First-principles data

| formula | space group | case | theory | remark | result | observed |
|---|---|---|---|---|---|---|
| Mn-Co compound MnCo | P-6m2 | - | OFR2 | - | average volume per atom 10 Å^3/atom | - |
| Cd3Zn4Se7 | R3m | - | DFT-r2SCAN | - | lowest ω_opt(Γ) (< 0 if imaginary) 21.18 cm⁻¹; κl,avg (300 K) 4.888 W m-1 K-1; basal-plane (⊥ c) lattice thermal conductivity at T = 300 K 5.253 W m-1 K-1; lattice thermal conductivity in the c direction at 300 K 4.157 W m-1 K-1; average lattice thermal conductivity of the isotopically pure crystal at 300 K 5.013 W m-1 K-1 | - |
| In-Cu compound In2Cu | C2/c | - | rev-vdW-DF2 | - | electronic DOS in a window of about ±0.2 eV centered on the Fermi energy 0.331 states/eV per atom | - |
| hafnium gallium arsenide HfGaAs | P4/nmm | - | DFT-PBEsol | without LO-TO splitting | maximum zone-center phonon frequency (no LO-TO splitting) 221 cm⁻¹ | - |
| TiLi | P4/nmm | - | DFT-PBEsol | doubtful | electronic DOS in a window of about ±0.2 eV centered on the Fermi energy 0.894 states/eV per atom; mean carrier speed at the Fermi energy 2.554 10⁵ m/s | - |
| zirconium vanadium gold nitride Zr2VAuN | P4/mmm | - | DFT-HSE06 | - | electronic DOS in a window of about ±0.2 eV centered on the Fermi energy 0.437 states/eV per atom | - |
| Sc2SbTe | R-3m | - | DFT-PBEsol | - | elastic-constant Debye temperature TD 295.6 K | - |
| indium gallium antimonide InGa2Sb3 | Pmm2 | - | PET-MAD-S 1.6 (machine-learned potential) | without LO-TO splitting | maximum zone-center phonon frequency (no LO-TO splitting) 215 cm⁻¹ | - |
| Hf-Ti-Pt compound Hf2Ti3Pt | R-3m | - | r2SCAN+SOC | - | average volume per atom 18 Å^3/atom | - |
| Hf-Ru-Rh-Ga compound HfRuRhGa | F-43m | - | DFT-HSE06 | - | average volume per atom 15 Å^3/atom | - |
| boron nitride (BN) | P-6m2 | at 1.5 GPa | r2SCAN+rVV10 | - | unit-cell parameter a 2.499 Å; unit cell dimension c 6.258 Å; calculated density 2.436 g/cm3; ⟨dNN⟩ 1.443 Å; minimum distance from N to its nearest neighbors 1.443 Å; first-shell N bond distance (max.) 1.443 Å | BN (amorphous) at ambient pressure: density 2.28 g/cm³; BN (α, hexagonal, P-6m2) at ambient pressure: a = 2.504, c = 6.661 Å |
| polonium dioxide (PoO2) | Fm-3m | +3% biaxial strain in the (001) plane | LDA+SOC | - | average volume per atom 14 Å^3/atom | unstrained PoO2 (Fm-3m): volume 14.93 Å³/atom (diffraction) |
| ordered Si0.25Ge0.75 | R3m | -3% biaxial strain in the (0001) plane | DFT-HSE06 | - | calculated minimum direct energy gap 1.571 eV; strain energy per atom 26.05 meV atom⁻¹; mean in-plane stress (negative in compression) -6.603 GPa | - |
| In3Ga2P2As3 | R3m | - | DFT-HSE06 | - | formation energy from the elements -0.4 eV per atom | - |
| calcium tin telluride CaSnTe2 | R-3m | - | rSCAN | doubtful: it includes the strain energy of another functional's geometry | formation energy from the elements -1.0 eV per atom | - |
| Ba2H3I | P-3m1 | - | DFT-PBEsol | - | total (electronic + ionic) dielectric constant 11 | - |